Simulation summary

formula	space group	system	method	remark	result	lab value
BiSb3Se6	R3m	-	PET-OMat-S+D3(BJ) (machine-learned potential)	-	elastic stiffness c44 22.79 GPa	-
YInN2 (yttrium indium nitride)	P4/mmm	-	GGA-PBEsol	without LO-TO splitting	highest optical phonon frequency at Γ 463 1/cm	-
Ga2NSb	P3m1	-	GGA-PBEsol	-	crystal density 6.151 g/cm^3; average nearest-neighbor distance ⟨dNN⟩ 2.154 angstrom; lattice constant a 3.544 angstrom; unit cell dimension c 6.830 angstrom; average distance from the N site to its 4 nearest neighbors 2.061 angstrom	-
MgSnO2	P4mm	at 2 GPa	r2SCAN+D3(BJ)	-	calculated bandgap energy 1.4 eV	-
Si2GeSn	P-4m2	+0.75% biaxial strain in the (001) plane	LAK	-	calculated minimum direct band gap 0.793 eV	-
AlYO3 (aluminum yttrium oxide)	P3m1	-	SevenNet-l3i5 (machine-learned potential)	-	Hill shear modulus 40.51 GPa; Young's modulus (Voigt–Reuss–Hill average) 104.7 GPa; elastic stiffness c11 248.1 GPa; elastic stiffness c12 114.1 GPa; elastic stiffness c13 49.58 GPa; elastic stiffness c33 59.19 GPa	-
4H-ZnS	-	+3% biaxial strain in the (0001) plane	HSE06@PBE	-	calculated minimum direct band gap 3.021 eV	unstrained ZnS (4H, P63mc): band gap 3.85 eV
HfZrTiN3 (hafnium zirconium titanium nitride)	P3m1	+2.4% biaxial strain in the (0001) plane	r²SCAN	-	average DOS within approximately ±0.2 eV of the Fermi level 0.355 states/eV per atom; strain energy Es 17.84 meV per atom; mean in-plane normal stress in the tension-positive convention 10.71 GPa	-
CdZn2O3 (cadmium zinc oxide)	P63mc	+0.8% uniaxial strain along [0001]	PET-OMAD-S (machine-learned potential)	-	lowest zone-center optical phonon frequency (negative if imaginary) 29.74 1/cm	-
ordered Sc0.5In0.5N	P4/mmm	-	LAK	doubtful	hole effective mass mh* harmonically averaged over directions 0.560 m_0	-
Ru5Pt3	Pmm2	-	PET-OMAD-S (machine-learned potential)	-	Hill shear modulus 134.5 GPa; Young's modulus (Voigt–Reuss–Hill average) 351.3 GPa	-
Nb4CN3	P-6m2	-	GGA-PBE	-	average DOS within approximately ±0.4 eV of the Fermi level 0.428 states/eV per atom	-
HgPSe3	C2/m	-	PBE+D3(BJ)	-	average distance from the P site to its 3 nearest neighbors 2.202 angstrom	-
HfWC	P3m1	-	GGA-PBEsol	-	volume 14 Å³ per atom	-
Ti2NbVS8 (titanium niobium vanadium sulfide)	Pmmm	-	AM05	-	average DOS within approximately ±0.4 eV of the Fermi level 0.479 states/eV per atom; largest single-site spin moment (m_max) 0.001 μ_B	-
YAl7N8 (yttrium aluminum nitride)	Cmmm	-	GGA-PBE	-	hole effective mass mh* harmonically averaged over directions 0.578 m_0	-
ordered CoNiSi0.5Ge1.5	Pm	-	GGA-PBEsol	-	minimum distance from Ni to its nearest neighbors 2.282 angstrom; maximum distance from Ni to its first-shell neighbors 2.804 angstrom	-
Heusler Co2FeIn	Fm-3m	-	SevenNet-0 (machine-learned potential)	-	polycrystalline longitudinal elastic wave velocity vl 5.314 km s⁻¹; vt (polycrystal) 2.187 km s⁻¹; Debye temperature from elastic constants 311.2 K	-
Nb5C2N3	R-3m	-	PET-OMAD-S (machine-learned potential)	-	formation energy -1.0 eV atom⁻¹	-
Ru-Ni-Al compound RuNiAl2	P4/mmm	-0.8% uniaxial strain along [001]	GGA-PBE	-	lowest zone-center optical phonon frequency (negative if imaginary) 159.2 1/cm	-
AsGaSe2Te	R3m	-	r2SCAN+D3(BJ)	-	volume 24 Å³ per atom	-
Zr2InS3 (zirconium indium sulfide)	P-3m1	-	r²SCAN	-	average DOS within approximately ±0.2 eV of the Fermi level 0.454 states/eV per atom	-
GaTe (gallium telluride)	-	isolated sheet	HSEsol	-	valence band maximum below the vacuum level 5.8 eV	-
ordered ZnS0.5Se0.5	P-4m2	+2.25% biaxial strain in the (001) plane, other dimensions held	rVV10	-	strain energy Es 8.914 meV per atom; mean in-plane normal stress in the tension-positive convention 2.801 GPa	-
β′-AgZn	Pm-3m	-	GGA-PBE	-	K0 89 GPa	-
BaPd2CSe	P4mm	-1% biaxial strain in the (100) plane	GGA-PBE	-	calculated bandgap energy 0.0 eV	-
LiAgSe (lithium silver selenide)	F-43m	-	GGA-PBEsol	-	Hill-averaged Poisson ratio 0.342; polycrystalline longitudinal elastic wave velocity vl 3.781 km s⁻¹; vt (polycrystal) 1.855 km s⁻¹; Debye temperature from elastic constants 231.1 K	-
TiMoSi4 (titanium molybdenum silicide)	P2/c	-	DFT-LDA	doubtful: it includes the strain energy of another functional's geometry	formation energy -0.6 eV atom⁻¹	-
Sr-Mn-Pb compound SrMnPb2	P4/nmm	-	GGA-PBEsol	-	volume 28 Å³ per atom	-
ScZnInO4 (scandium zinc indium oxide)	R3m	-	GGA-PBE	-	lowest zone-center optical phonon frequency (negative if imaginary) 80.94 1/cm	-
cubic CsPbBr3	Pm-3m	+2.4% uniaxial strain along [110]	rSCAN	-	conduction-band effective mass 0.25 m_0	-
ZnGeN2	R3m	-	GGA-PBEsol	without LO-TO splitting	highest optical phonon frequency at Γ 766 1/cm	ZnGeN2 (Pna21): highest zone-centre phonon 785.9 cm⁻¹ (single crystal, polarized micro-Raman)